{"formula": "PbGe3Se2Te2", "sg": "Cm, No. 8", "xc": "SG4", "atomic volume [Å³ per atom]": 25.2}
{"formula": "InGaAl2O6", "sg": "R3m, No. 160", "xc": "G0W0+BSE", "refractive index at 589 nm including excitonic effects": 1.863}
{"formula": "Ba2BiNbO6", "sg": "R-3, No. 148", "xc": "CHGNet 0.3.0 (machine-learned potential)", "atomic volume [Å³ per atom]": 16.4}
{"formula": "InAl2N3", "sg": "P3m1", "case": "+1.5% biaxial strain in the (10-10) plane", "xc": "r²SCAN", "lowest zone-centre optic mode frequency (negative when imaginary) [cm-1]": 62.62}
{"formula": "Pb2MgSnSe4", "sg": "P2/m, No. 10", "case": "uniaxial strain ε = +0.75% along [010]", "xc": "GGA-PBEsol", "remark": "without LO-TO splitting", "highest optical phonon frequency at Γ [cm-1]": 182}
{"formula": "Ca3PBr3", "sg": "Pm-3m, No. 221", "case": "uniaxial strain ε = -1% along [001]", "xc": "r²SCAN", "static relative permittivity": 10.1}
{"formula": "Ga3AlAs2Sb2", "sg": "R3m, No. 160", "xc": "GGA-PBEsol", "formation energy from the elements [eV atom⁻¹]": -0.19}
{"formula": "ZrS2Br2", "sg": "C2/m", "case": "-1% biaxial strain in the (001) plane", "xc": "r²SCAN+D3(BJ)", "lowest zone-centre optic mode frequency (negative when imaginary) [cm-1]": 65.54}
{"formula": "La2Y2PSbBi2", "sg": "P2/m", "case": "-1.2% biaxial strain in the (100) plane", "xc": "r²SCAN", "a [Å]": 7.827, "unit-cell edge length b [Å]": 4.384, "cell parameter along the c axis [Å]": 7.690, "calculated density [g/cm³]": 6.844, "nearest-neighbor distance averaged over all atoms [Å]": 3.092, "min. La–1NN distance [Å]": 3.022}
{"formula": "B2 VRu", "xc": "vdW-DF", "electronic density of states near the Fermi level (within about 0.4 eV) [states/eV per atom]": 1.699}
{"formula": "BeMn3Te4", "sg": "P3m1, No. 156", "xc": "r²SCAN+rVV10", "remark": "not the ground state", "magnetization M [μ_B/atom]": 1.88}
{"formula": "Rb2SiP2", "sg": "Ibam, No. 72", "case": "in the K2SiP2 lattice", "xc": "r²SCAN0", "calculated direct gap Eg,dir [eV]": 3.505}
{"formula": "BaSrBiF", "sg": "P4/nmm, No. 129", "xc": "GGA-PBEsol", "atomic volume [Å³ per atom]": 31.7}
{"formula": "KSrTi2O6", "sg": "P4/mmm, No. 123", "xc": "OFR2", "formation energy from the elements [eV atom⁻¹]": -2.86}
{"formula": "BaHfF6", "sg": "R-3m", "xc": "GGA-PBEsol", "static relative permittivity": 14.9}
{"formula": "Hf2CoZnGe2", "sg": "P3m1", "xc": "r²SCAN+rVV10", "formation energy from the elements [eV atom⁻¹]": -0.47}
{"formula": "SrRuTeO6", "sg": "P312, No. 149", "xc": "r²SCAN", "atomic volume [Å³ per atom]": 14.2}
{"formula": "Ba2CN2F2", "sg": "P-3m1, No. 164", "xc": "PET-MAD-S 1.6 (machine-learned potential)", "bulk elastic modulus [GPa]": 55}
{"formula": "SiGeO4", "sg": "P1, No. 1", "case": "pressurized to 4 GPa", "xc": "DFT-LDA", "calculated band gap Eg [eV]": 4.50}
{"formula": "MgBeSn2P4", "sg": "I-4, No. 82", "xc": "DFT-LDA", "effective mass of electrons [m₀]": 0.24}
{"formula": "LaInSeS", "sg": "Pm, No. 6", "xc": "GGA-PBEsol", "lowest zone-centre optic mode frequency (negative when imaginary) [cm-1]": 45.86}
{"formula": "Lu2TaNbO8", "sg": "P2, No. 3", "xc": "EV93", "⟨ε∞⟩": 4.686, "mean long-wavelength refractive index": 2.165}
{"formula": "chalcopyrite ZnSnSb2", "case": "(110)-plane biaxial strain: +0.75%", "xc": "optB88-vdW", "atomic volume [Å³ per atom]": 32.9}
{"formula": "rhombohedral silver fulminate (AgNCO)", "case": "pressurized to 4 GPa", "xc": "r²SCAN", "calculated band gap Eg [eV]": 3.34}
{"formula": "Li2ZnSiS4", "sg": "Pmn2_1, No. 31", "xc": "PBEsol+D3", "atomic volume [Å³ per atom]": 18.7}
{"formula": "LiRhSe2", "sg": "R-3m, No. 166", "xc": "r²SCAN", "onset of the high-absorption region (α ≥ 10/μm) [eV]": 1.315, "reflectance R at λ = 589 nm [%]": 42.96, "optical constant n at 589 nm": 3.724, "absorption index k at 589 nm": 1.948, "optical constant n at 193 nm": 2.146, "absorption index k at 193 nm": 1.777}
{"formula": "Al2Se3", "sg": "R-3m, No. 166", "observed": "Al2Se3 (Cc): volume = 24.63 Å³/atom (diffraction)", "xc": "DFT-LDA", "atomic volume [Å³ per atom]": 20.7}
{"formula": "TaP", "sg": "I4_1md, No. 109", "observed": "highest zone-centre phonon = 411 cm⁻¹ (single crystal, Raman at room temperature)", "xc": "PET-MAD-S 1.6 (machine-learned potential)", "remark": "without LO-TO splitting", "highest optical phonon frequency at Γ [cm-1]": 392}
{"formula": "rhombohedral Sb2Te3", "sg": "R-3m", "xc": "HISS+SOC", "remark": "doubtful: the gap is so narrow that the bands may be crossed or inverted", "calculated direct gap Eg,dir [eV]": 0.015}
{"formula": "MgHfIr2", "sg": "Fm-3m, No. 225", "case": "in the MgTiIr2 lattice", "xc": "HSE", "calculated band gap Eg [eV]": 0.00}
{"formula": "ZrPt2S6", "sg": "C2/m, No. 12", "xc": "HSE06+D3(BJ)", "remark": "doubtful", "effective mass of electrons [m₀]": 0.48}
{"formula": "Sn2GeSiO8", "sg": "Cmmm", "xc": "WC", "effective mass of electrons [m₀]": 0.23}